Computed values

Task: estimate the PBEsol result for hexagonal La2O3 (P-3m1) (-1.5% equibiaxial strain in (0001)).
Answer: average volume per atom 16 Å3/atom
Experiment gives unstrained La2O3 (Ia-3) a volume of 18.62 Å³/atom (diffraction).

Q: What does revPBE give for Zr10CrSb5 (I422) (-1% uniaxial strain along [110])?
A: The average volume per atom is 22 Å3/atom.